First-principles data

crystal & symmetry & case & measured & theory & remark & electron affinity χ [eV] \\
\hline
alpha-molybdenum(IV) telluride & - & isolated sheet, layer count 3 & MoTe2 (P63/mmc): electron affinity 4.14 eV (film, 5.6 nm, UPS valence edge combined with the Tauc gap) & PBE0@PBE & - & 3.4 \\
GeSi$_2$N$_4$(010) surface & P2$_1$/m, no. 11 & 7.4-Å-thick slab & - & DFT (PBEsol) & - & 4.8 \\
m-zirconium oxide(010) surface & - & 7.8-Å-thick slab & ZrO2 (phase not stated): electron affinity 2.5 eV & WC & - & 0.8 \\
In$_2$TeSe & R3m, no. 160 & isolated sheet, 1 monolayer & - & HSE06@PBE & doubtful & 3.9 \\
MgCdAsCl & P3m1 & (11-20) surface, 8.8 Å film & - & HSE06 hybrid DFT & doubtful: the cells may differ in a second way, such as a distortion that only some of them made, so their differences needn't come from the stated change & 4.6 \\
lanthanum lutetium oxide(11$\bar{2}$0) surface & P3m1, no. 156 & 7.5-Å-thick slab & - & PBE+D3 & - & 1.3 \\
rock-salt magnesium telluride(001) surface & - & 11.9-Å-thick slab & - & PBE+D3 & - & 4.2 \\
In$_2$Ga$_2$P$_3$As(11$\bar{2}$0) surface & R3m, no. 160 & 8.2-Å-thick slab & - & DFT (PBE) & - & 3.9 \\
CsCNS & Pnma & (100) surface, 7.9 Å film & - & DFT (PBEsol) & - & 1.3 \\
InScO$_3$(11$\bar{2}$0) surface & P3m1, no. 156 & 10.1-Å-thick slab & - & DFT (PBEsol) & - & 2.6 \\
CaCd$_2$P$_2$(11$\bar{2}$0) surface & P$\bar{3}$m1, no. 164 & 4.3-Å-thick slab & - & DFT (PBE) & - & 3.5 \\
SnPtTeSSe2 & - & neutral Sn-on-Te antisite in a sheet, 36-atom cell & - & DFT (PBEsol) & doubtful & 4.4 \\